DFT results

* BeZnS<sub>2</sub> (Pmn2<sub>1</sub>): DFT (PBEsol) θ<sub>D</sub> from the mean sound velocity 478.1 K
* Nb<sub>2</sub>MoGe<sub>2</sub> (P4/mbm): DFT (PBEsol) θ<sub>D</sub> from the mean sound velocity 451.6 K
* Ti<sub>4</sub>Tl<sub>3</sub>InSn<sub>4</sub> (Cm): PET-OMat-S (machine-learned potential) θ<sub>D</sub> from the mean sound velocity 180.6 K
* HgTlInPbBr<sub>4</sub> (Cm): DFT (PBEsol) θ<sub>D</sub> from the mean sound velocity 112.1 K, harmonic mean of the directional hole effective masses 0.518 mₑ, maximum zone-centre vibrational frequency of the computational cell 129.4 cm-1
* CoSiGe (F-43m): PET-OMat-S (machine-learned potential) θ<sub>D</sub> from the mean sound velocity 405.4 K
* Pd<sub>3</sub>Cu<sub>3</sub>Au<sub>2</sub> (Cmmm): EAM (force field) θ<sub>D</sub> from the mean sound velocity 244.4 K
* Pb3GeO8 (P2): DFT (r2SCAN) θ<sub>D</sub> from the mean sound velocity 349.6 K
* RuB2 (Pmmn): DFT (r2SCAN) θ<sub>D</sub> from the mean sound velocity 778.1 K [expt.: Debye temperature 720 K (orthorhombic layered, puckered boron honeycomb, calorimetric, low-temperature heat capacity)]
* Co2Cu4AgAl (Pmm2): EAM (force field) θ<sub>D</sub> from the mean sound velocity 262.4 K
* Ru3Pt2Ni (Cm): DFT (PBEsol) θ<sub>D</sub> from the mean sound velocity 395.6 K
* Hf<sub>2</sub>MoPtSi<sub>2</sub> (Pmc2<sub>1</sub>): DFT (PBEsol) θ<sub>D</sub> from the mean sound velocity 317.3 K
* Ca<sub>2</sub>Pd<sub>3</sub>Pt<sub>3</sub>Al<sub>4</sub> (Cmmm): SevenNet-0 (machine-learned potential) θ<sub>D</sub> from the mean sound velocity 277.6 K
* LaY<sub>2</sub>In (I-4m2): DFT (PBEsol) θ<sub>D</sub> from the mean sound velocity 225.2 K
* Cu<sub>2</sub>InSn (Pmmn): DFT (PBEsol) θ<sub>D</sub> from the mean sound velocity 258.8 K
* V<sub>2</sub>PdNi (Cmmm): DFT (PBEsol) θ<sub>D</sub> from the mean sound velocity 480.8 K
* Sc<sub>4</sub>BBr<sub>3</sub>Cl<sub>2</sub> (C2/m): DFT (PBEsol) θ<sub>D</sub> from the mean sound velocity 299.3 K
* Sr2Pt2GaAl (Ibam): DFT (PBEsol) θ<sub>D</sub> from the mean sound velocity 172.4 K
* Cu<sub>2</sub>GaBS<sub>4</sub> (Ama2): PET-MAD-S 1.6 (machine-learned potential) θ<sub>D</sub> from the mean sound velocity 407.3 K
* CuInSTe (Cc): DFT (PBEsol) θ<sub>D</sub> from the mean sound velocity 233.2 K
* CuNiCo<sub>6</sub>Al<sub>4</sub> (I4/mmm): DFT (r2SCAN) (remark: doubtful) θ<sub>D</sub> from the mean sound velocity 529.6 K
* Na3Ba3PBi2 (P-62m): DFT (PBEsol) θ<sub>D</sub> from the mean sound velocity 193.9 K
* Pd<sub>3</sub>Cu<sub>7</sub> (C2/m): DFT (PBEsol) θ<sub>D</sub> from the mean sound velocity 344.3 K
* Na<sub>2</sub>MgZrSe<sub>4</sub> (P2/m): DFT (PBEsol) θ<sub>D</sub> from the mean sound velocity 286.8 K
* Li<sub>2</sub>MgZnN<sub>2</sub> (R3m): DFT (PBEsol) θ<sub>D</sub> from the mean sound velocity 742.0 K
* In<sub>4</sub>AlAs<sub>2</sub>Sb<sub>3</sub> (Imm2): DFT (PBEsol) θ<sub>D</sub> from the mean sound velocity 222.3 K
* Sr<sub>2</sub>ZnAsSb (Cmc2<sub>1</sub>): PET-OMat-S+D3(BJ) (machine-learned potential) θ<sub>D</sub> from the mean sound velocity 245.3 K
* HfTaNb (P3m1): DFT (PBEsol) θ<sub>D</sub> from the mean sound velocity 238.2 K [expt.: HfTaNb (alloy, Im-3m): Debye temperature 189 K (calorimetric, relaxation calorimetry)]
* CoPdAs<sub>6</sub> (C2/m): DFT (PBEsol) θ<sub>D</sub> from the mean sound velocity 374.1 K
* CaPdAl<sub>2</sub>Ge (Fmm2): DFT (r2SCAN) θ<sub>D</sub> from the mean sound velocity 406.5 K
* AgZn<sub>2</sub>GaS<sub>4</sub> (I-42m): DFT (PBEsol) θ<sub>D</sub> from the mean sound velocity 308.2 K
* SrPtGa<sub>3</sub> (Cmcm): DFT (PBEsol) θ<sub>D</sub> from the mean sound velocity 267.4 K
* Hf<sub>3</sub>Zr<sub>3</sub>Ir<sub>4</sub>Cu<sub>2</sub> (C2/m): SevenNet-0 (machine-learned potential) (remark: doubtful: it relaxed to a cell whose proportions differ from the given one's by over 8%) θ<sub>D</sub> from the mean sound velocity 164.9 K